La4Pb3 in I-43d was studied in vdW-DF-cx, where its density of states within about 0.4 eV of the Fermi level equals 0.695 states/eV per atom.

beta1-NiZn was studied in DFT (PBE), where its lowest optical phonon at the zone centre (negative if imaginary) equals 207.1 cm⁻¹.

FeCoPtNi in Pmmm was studied in DFT (PBEsol), where its volume equals 11.9 Å³/atom.

Cl4CrFe in Cm, monoclinic was studied in rev-vdW-DF2, where its energy of formation equals -0.92 eV/atom.

NbO6Pb2Ti in P4/mmm, tetragonal was studied in rev-vdW-DF2, where its density of states within about 0.2 eV of the Fermi level equals 0.242 states/eV per atom.

Within MACE-MPA-0+D3(BJ) (machine-learned potential), Pb3HfTi2O9 in P4/mmm is found to have an energy of formation of -2.58 eV/atom.

rock-salt CsF (at p = 4 GPa) was studied in DFT (PBEsol), where its mean electron mass equals 0.55 m_e.

Within PET-OMAD-S (machine-learned potential), BrClH2Sr2 in P4mm, tetragonal (at p = 16 GPa) is found to have a lowest optical phonon at the zone centre (negative if imaginary) of 115.3 cm⁻¹.

Within Stillinger-Weber (force field), Cd2Hg2Se5Zn in Imm2, orthorhombic (remark: without LO-TO splitting) is found to have a top optical phonon of 303 cm-1.

AlGaIn2N4 in Pc, monoclinic (-0.8% isotropic strain within the (001) plane) was studied in HSE06@PBE, where its computed band gap equals 2.05 eV.

Hf2N4RuZr in Pmmm, orthorhombic was studied in SCAN, where its volume equals 11.2 Å³/atom.

Within PBE+D3(BJ), Ca2N in R-3m, rhombohedral is found to have a density of states within about 0.2 eV of the Fermi level of 0.314 states/eV per atom, a mean Fermi velocity of 4.412 10⁵ m/s, a Drude plasma energy (mean over directions) of 2.666 eV, a Drude plasma energy (in the basal plane) of 3.186 eV, a Drude plasma energy (along c) of 1.008 eV and a resistivity times mean free path, ρλ (mean over directions) of 30.98 10⁻¹⁶ Ω m². Experiment gives it a plasma energy of 2.78 eV (Drude-Lorentz fit to reflectivity).

Within MACE-MPA-0 (machine-learned potential), O4PTa in Cmmm, orthorhombic is found to have a lowest optical phonon at the zone centre (negative if imaginary) of -287.0 cm⁻¹.

HfSn3O8 in Pmmm (on the lattice of HfZr3O8) was studied in DFT (PBEsol), where its computed smallest direct gap equals 1.088 eV.

AlB3N3P in Pmm2, orthorhombic (at p = 4.5 GPa) was studied in DFT (LDA), where its computed band gap equals 1.00 eV.

Within DFT (PBE), CaBaSn2O6 in P4/mmm is found to have a density of 6.035 g/cm³, a mean distance to the nearest neighbour of 2.219 Å, a lattice constant a of 4.128 Å, a lattice constant c of 8.247 Å and a mean distance from the Sn site to its 6 nearest neighbours of 2.064 Å.

Within GFN1-xTB (tight binding), Co3PdSi4 in R3, rhombohedral (remark: without LO-TO splitting) is found to have a top optical phonon of 380 cm-1.

tetragonal BaO3Ti was studied in DFT (r2SCAN), where its computed band gap equals 2.14 eV. Experimentally, it has a band gap of 3.1 eV (bulk).

AlCuTi2 in P4mm, tetragonal was studied in EAM (force field), where its lowest optical phonon at the zone centre (negative if imaginary) equals 123.5 cm⁻¹.

Within DFT (PBEsol), GeO8SiZr2 in I-4, tetragonal is found to have an energy of formation of -2.95 eV/atom.

Within DFT (PBEsol), hexagonal SeZn (remark: without LO-TO splitting) is found to have a top optical phonon of 214 cm-1. As measured, SeZn (zincblende, F-43m) has a highest zone-centre phonon of 207 cm⁻¹ (Raman scattering).

B2Te5 in I4/m, tetragonal was studied in DFT (PBEsol), where its elastic constant C13 equals 10.23 GPa, its elastic constant C33 equals 116.7 GPa, its elastic constant C44 equals 20.87 GPa, its Poisson's ratio (Hill average) equals 0.151, its longitudinal speed of sound in a polycrystal equals 3.154 km/s and its transverse speed of sound in a polycrystal equals 2.022 km/s.

K3Nb2O9Ta in P4mm, tetragonal (under +4.5% shear between [110] and [001]) was studied in PET-OMat-S (machine-learned potential) (remark: doubtful: the cells may differ in a second way, such as a distortion that only some of them made, so their differences needn't come from the stated change), where its energy relative to the unstrained cell equals 5.268 meV/atom.

Within DFT (r2SCAN), Ni3O6Te in R3, rhombohedral (spin-paired calculation) is found to have an energy relative to the ferromagnetic start of 1228 meV per Ni atom.